DFT results

HSE06+D3 run on V₂O₅ (vanadium(V) oxide) (space group C2/m, No. 12), free-standing 2D crystal, 2L finished: calculated smallest direct gap = 3.758 eV [lab value: bulk V2O5 (Pmmn): smallest direct gap = 2.3 eV (powder, diffuse reflectance)]
DFT (r2SCAN) run on AsPtSr (space group I4₁md, No. 109), (1 1 0) surface plane, t_film = 13.6 Å finished: surface energy = 0.83 J/m²
mBEEF run on Mg₄Pt₂Y (space group P4₂/mnm, No. 136), neutral B in an interstitial position, 28 atoms/cell finished: density of states within about 0.4 eV of the Fermi level = 0.477 states/eV per atom
DFT (r2SCAN) run on AgAuSr (space group Pnma, No. 62) (remark: doubtful) finished: density of states within about 0.4 eV of the Fermi level = 0.354 states/eV per atom